| compound | symmetry | system | functional | V/N [Å³ per atom] | measured |
|---|---|---|---|---|---|
| PdGeS2Se | C2/m | biaxially strained by -0.75% in the (010) plane | rev-vdW-DF2 | 22.2 | - |
| AlGaS3 | R3m | - | HSE06+D3 | 18.6 | - |
| Ge7S5Se2 | R-3m | - | PET-OMat-S (machine-learned potential) | 20.8 | - |
| zirconium digermanide | P6_222 | - | DFT-LDA | 17.2 | ZrGe2 (Cmcm): volume 17.78 Å³/atom (diffraction) |
| vanadium dioxide | I4_1/amd | - | DFT (PBEsol) | 10.7 | VO2 (P21/c): volume 9.84 Å³/atom (diffraction) |
| Sr2CaPBi | P4/mmm | - | AM05 | 35.2 | - |
| ordered MgTiIrIn0.5Al0.5 | P-4m2 | biaxially strained by +0.5% in the (001) plane | HSE06 hybrid DFT | 15.7 | - |
| fluorite-type PtSn2 | - | biaxially strained by +1.5% in the (111) plane | HISS+SOC | 22.4 | unstrained PtSn2 (Fm-3m): volume 22.25 Å³/atom (diffraction) |